1. Na2 O2 (P-62m): r2SCANh volume 12 Å³/atom; vs experimental value: volume 12.40 Å³/atom (diffraction)
2. Li2Ni3CoO8 (P-1): r2SCAN+U (remark: the magnetic order is undecided) net moment 0.1 μB/atom
3. Cs2CoS3 (C2/m): DFT-r2SCAN energy of formation -0.9 eV/atom
4. RbAg2NbO4 (I-42m): DFT-HSE06 calculated band gap 2.7 eV
5. CsTlCl3 (Fm-3m), gap: HSE06, wavelength: 1064, thickness: 500: an independent-particle absorption spectrum (r2SCAN+rVV10, shifted to HSE06's gap) calculated height of the onset of absorption above the band gap 0.66 eV, refractive index at 1064 nm 2.17, birefringence at 1064 nm 0.000
6. Mo2 N3 Tc1 W2 (P3m1): DFT-PBEsol energy of formation -0.4 eV/atom
7. B2 ReAl: DFT-r2SCAN density 12.60 g/cm³, energy above competing phases 351 meV/atom, cohesive energy 5.57 eV/atom, states at Fermi level 1.03 per eV per atom
8. KMgTlAs2 (I-4m2): HSEsol volume 27 Å³/atom
9. Co2 Fe2 Ni1 (R-3m): DFT-r2SCAN energy of formation -0.1 eV/atom
10. F3 Fe1 N1 (P4/mmm): r2SCAN+U energy of formation -2.0 eV/atom
11. Mn1 Rb2 Se2 (Ibam): DFT-HSE06 calculated least direct gap 3.29 eV
12. F4 Mo1 Na1 (P2/c): DFT-PBE volume 13 Å³/atom